Calculated properties

When the (110) surface of V9Mo2 in C2/m (4.0 Å film) is calculated with r2SCAN, the work function is 4.00 eV.
When a Hf dopant on a Ti site in Ti3Cr2Si3 in P63/mcm, No. 193 (1/12 substitution) is calculated with r2SCAN, the density of states within about 0.4 eV of the Fermi level is 0.685 states/eV per atom.
When the (110) surface plane of NbRh in P21/m, No. 11 (9.5 Å thick film) is calculated with LDA, the work function is 4.58 eV.
When H6CoN2Cl2 in Imma, No. 74 is calculated with HSE06, the calculated widest gap near the Fermi level is 3.029 eV, the calculated gap between filled and empty levels is 3.029 eV and the largest spin moment on one atom is 0.933 μB.
When a neutral C vacancy (next to 2 Hf and 4 Nb) in HfNb3C2N2 in Cm, No. 8 (32-atom host supercell, chemical potentials taken from the elemental phases) is calculated with r2SCAN, the formation energy is 1.34 eV.
When a Zr dopant on a U site in URu2Si2 in C2/m, No. 12 (1/6 substitution) is calculated with PBEsol, the lattice constant a is 5.782 Å, the lattice constant b is 9.450 Å, the lattice constant c is 4.089 Å, the mean distance from the doped site to its 18 nearest neighbours is 3.166 Å and the change in volume per atom is -0.756 %.
When neutral interstitial B in ZrWMoN2 in Cc, No. 9 (30-atom host supercell) is calculated with HISS, the density of states within about 0.4 eV of the Fermi level is 0.247 states/eV per atom.
When the (100) surface plane of Mg2Ru2P in P4/mbm, No. 127 (12.0 Å thick film) is calculated with r2SCAN, the density of states within about 0.2 eV of the Fermi level is 0.368 states/eV per atom.
We ran r2SCAN on a Lu dopant on a Bi site in rhombohedral bismuth ferrite in R3c, No. 161 (1/8 substitution) and found that its lattice constant a is 5.546 Å, its lattice constant c is 13.83 Å, its mean distance from the doped site to its 6 nearest neighbours is 2.277 Å and its change in volume per atom is -1.415 %.
We ran MACE-MPA-0 (machine-learned potential) on TaTiNbMo5 in Fmm2, No. 42 and found that its energy of mixing from TaNb2Mo5 and TaTi2Mo5 in the I4/mmm structure is -7.294 meV/atom.
We ran r2SCAN on an As dopant on a Ge site (next to 3 In) in Ba3In2Ge4 in C2/m, No. 12 (1/12 substitution) and found that its substitution energy is -0.72 eV.
We ran BEEF-vdW on a Na dopant on a Sc site in AlB2-type scandium diboride (1/8 substitution) and found that its substitution energy is 4.10 eV.
We ran PBEsol on a S dopant on a Cl site in Fr2TaCl6 in Fm-3m, No. 225 (1/24 substitution) and found that its density of states within about 0.4 eV of the Fermi level is 0.699 states/eV per atom.
We ran BEEF-vdW on the (110) surface plane of VRuIrGa in F-43m, No. 216 (4.2 Å thick film) and found that its net magnetic moment is 0.00 μB per atom.
When Cs7KCd4Pb4 in Cm, No. 8 (middle pair) is calculated with HSE06, the lattice constant a is 17.98 Å, the lattice constant b is 14.16 Å, the lattice constant c is 12.09 Å and the shortest distance between the two K atoms is 4.880 Å.
We ran PBEsol on a vanadium dopant on a Mo site (site 2 of 2) in Ca3MoO6 in R-3, No. 148 (1/4 substitution) and found that its net spin moment of the cell is 1 μB and its largest spin moment on one atom is 0.138 μB.
We ran LDA on a sheet of Ga2SeS in R3m (2 layers) and found that its cleavage energy is 0.15 J/m².
We ran r2SCAN on chalcopyrite silver gallium sulfide in I-42d, No. 122 and found that its volume is 21.5 Å³ per atom. As measured, it has a volume of 21.30 Å³/atom (diffraction).
We ran HSE06 on Cs2Na4CuAgO4 in Cmmm and found that its density is 4.390 g/cm³, its mean distance to the nearest neighbour is 2.292 Å, its lattice constant a is 6.612 Å, its lattice constant b is 10.26 Å, its lattice constant c is 6.617 Å and its mean distance from Cu to its 2 nearest neighbours is 1.809 Å.
We ran r2SCAN+rVV10 on RhPoBr in C2/m, No. 12 and found that its mean electron effective mass is 0.34 electron masses.
We ran LAK on Bi substituting for Ti in Mg2TiO4 in P4122 (1 in 4) and found that its calculated widest gap near the Fermi level is 1.475 eV and its calculated gap between filled and empty levels is 0.000 eV.
When Hf4Ni7PdSn4 in P-43m is calculated with HISS, the density of states within about 0.4 eV of the Fermi level is 0.269 states/eV per atom and the energy of mixing from HfPd2Sn and HfNi2Sn in the Fm-3m structure is 12.26 meV/atom.
When As substituting for Ge in alpha-ThSi2-type LaGe2 in I41/amd (1 in 20) is calculated with GAM (remark: doubtful: it includes the strain energy of another functional's geometry), the substitution energy is -0.08 eV.
We ran HISS on a neutral Cr vacancy (4-fold site) in KCr3O8 in P-1, No. 2 (36-atom host supercell) and found that its calculated widest gap near the Fermi level is 1.770 eV, its calculated gap between filled and empty levels is 1.770 eV, its net spin moment of the cell is 5 μB and its largest spin moment on one atom is 2.562 μB.